DFT results

Compound & Space group & System & Method & Remark & Result & observed \\
\hline
Cs₂KNaOAt₂ & Immm, orthorhombic & - & SG4 & - & highest zone-centre vibration of the computed cell 266.1 cm⁻¹ & - \\
Zn2TiO4 & Imma & on the lattice of Zn2HfO4 & TASK & - & calculated smallest direct gap 2.822 eV & unstrained Zn2TiO4 (cubic inverse spinel, Fd-3m): optical gap = 3.56 eV (direct Tauc plot, phase assigned within multiphase powder, diffuse reflectance Tauc plot) \\
LiGaS₂ & I-42d, tetragonal & - & r2SCAN & - & volume 20.0 Å³/atom & LiGaS2 (Pna21): volume = 19.90 Å³/atom (diffraction) \\
CdZn3SeTe2S & Pm & - & Stillinger-Weber (force field) & - & transverse speed of sound in a polycrystal 2.404 km/s; elastic Debye temperature 270.1 K & - \\
CsRbHOCl & P1 & - & HISS & - & lowest optical phonon at the zone centre (negative if imaginary) 34.60 cm⁻¹ & - \\
InSbO₂ & P6₃/mmc, hexagonal & - & LDA & - & density of states within about 0.2 eV of the Fermi level 0.159 states/eV per atom & - \\
LiBa₂RuO₆ & Fm-3m, cubic & - & MACE-MPA-0 (machine-learned potential) & - & longitudinal speed of sound in a polycrystal 4.891 km/s; transverse speed of sound in a polycrystal 2.606 km/s; elastic Debye temperature 362.0 K & - \\
Ti5Ag3 & P-4m2 & - & r2SCAN & doubtful & largest spin moment on one atom 1.210 μB & - \\
Zr3CdC & Pm-3m & on the lattice of Zr3InC & r2SCAN & - & phonon-limited resistivity at 300 K 33.3 μΩ cm & - \\
NaHSe & I4mm & - & GLLB-SC & - & mean electron mass 0.38 m_e & - \\
TlInTi₂O₇ & C2, monoclinic & - & r²SCAN+D3(BJ)-ATM & - & mean electronic relative permittivity 4.556; long-wavelength refractive index (mean over directions) 2.135 & - \\
CuCo₃Pt₂ & P2/m, monoclinic & - & PBEsol & - & mean distance from the Cu site to its 12 nearest neighbours 2.574 Å & - \\